Al₄PAs₂Sb [R3m], -0.5% axial strain in the [0001] direction
functional: r2SCAN
volume: 23.7 A^3/atom

NbW₂Mo [C2/m], C2/m site ordering, fraction of unlike pairs = 67%
functional: PBEsol
volume: 16.0 A^3/atom

Y₃MnCo [Pnnm]
functional: PBE
volume: 23.4 A^3/atom

NbW₂CN₂ [Cm]
functional: PET-MAD-S 1.6 (machine-learned potential)
volume: 10.5 A^3/atom

YSiGeNbS₈ [I-4m2], biaxially strained by -1% in the (001) plane
functional: MACE-MPA-0 (machine-learned potential)
volume: 22.2 A^3/atom

Co4GeSi3 [P21], +1.2% uniaxial strain along [010]
functional: GFN1-xTB (tight binding)
volume: 12.7 A^3/atom

CdZn [P-6m2]
functional: PBE
volume: 19.3 A^3/atom

Al5PAs4 [I-4m2]
functional: MACE-MPA-0 (machine-learned potential)
volume: 22.8 A^3/atom

CaB₂SnO₆ [R-3], under 12 GPa pressure
functional: PBE
volume: 10.4 A^3/atom
experiment: CaB2SnO6 (R-3) at ambient pressure: volume 10.96 Å³/atom (diffraction)

Al5As4Sb [I-4m2], -1% biaxial strain in the (001) plane
functional: PBEsol
volume: 23.9 A^3/atom

CoPdGeSi [Pmn2₁]
functional: PBE
volume: 14.3 A^3/atom

Mo
functional: RPBE
volume: 16.0 A^3/atom
experiment: volume 15.58 Å³/atom (diffraction)